At the GW (G₀W₀@PBE) level, HfZrO4 (Cmmm) shows a calculated smallest direct gap of 5.321 eV. At the GGA-PBE level, Co2 Fe15 Nd2 (#166) shows a formation energy of 0.05 eV/atom. According to GGA-PBEsol, Ba2 O6 Ti1 Zr1 (#225) (uniaxial strain ∥ [001]: -0.5%) has a calculated band gap of 2.33 eV. Experiment gives unstrained Ba2 O6 Ti1 Zr1 (alloy, Pm-3m) a band gap of 3.3 eV (diffuse reflectance). At the PBE+D4 level, wurtzite gallium monoarsenide (remark: without LO-TO splitting) shows a highest zone-center phonon frequency of 267 cm-1. Measurements on GaAs (P63mc) find a highest zone-centre phonon of 267 cm⁻¹ (nanostructure, Raman scattering at room temperature). According to optB88-vdW, Re1 S4 W1 (#187) (P = 6 GPa) has a density of states within about 0.2 eV of the Fermi level of 0.517 states/eV per atom and a largest spin moment on one atom of 0.000 μB. According to revPBE, Mo5 N8 Ti3 (#25) (uniaxial strain ∥ [001]: +1.5%) has a density of states within about 0.4 eV of the Fermi level of 0.332 states/eV per atom. According to MACE-MPA-0 (machine-learned potential), Mg1 Se2 Zn1 (#156) (+1% uniaxial deformation along [1-100], cell otherwise fixed) has a lowest optical phonon at the zone centre (negative if imaginary) of 52.58 cm⁻¹. According to PBE+D3(BJ), Cd2 S3 Se1 Zn2 (#156) has a mean electron effective mass of 0.11 m_e. According to MACE-MPA-0 (machine-learned potential), Ba1 O1 Pb1 S1 (#160) has a volume of 25.0 Å³/atom. According to PET-OMat-S (machine-learned potential), Ag1 Cu1 Ru1 (#156) (remark: without LO-TO splitting) has a highest zone-center phonon frequency of 221 cm-1. According to PBE0@PBE, Al5 Ga1 N6 (#8) has a calculated smallest direct gap of 5.545 eV. At the PET-OMat-S (machine-learned potential) level, Hf1 O4 W1 (#65) (remark: doubtful: it relaxed to a cell whose proportions differ from the given one's by over 8%; without LO-TO splitting) shows a highest zone-center phonon frequency of 736 cm-1. At the LDA level, VSnS4 (P3m1) (spins ferromagnetic) shows a volume of 19.1 Å³/atom. According to HSE06@PBE, spinel Y2CdS4 (#227) has a calculated smallest direct gap of 2.138 eV. According to rev-vdW-DF2, Ga1 Sb1 Se2 Te1 (#8) has a density of states within about 0.2 eV of the Fermi level of 0.184 states/eV per atom. At the GGA-PBE level, rock-salt InAs (Fm-3m) shows a longitudinal speed of sound in a polycrystal of 3.791 km/s, a transverse speed of sound in a polycrystal of 1.946 km/s and an elastic Debye temperature of 225.7 K. Experimentally, InAs (F-43m) has a longitudinal speed of sound of 4.2 km/s, a transverse speed of sound of 2.35 km/s and a Debye temperature of 249 K (bulk value).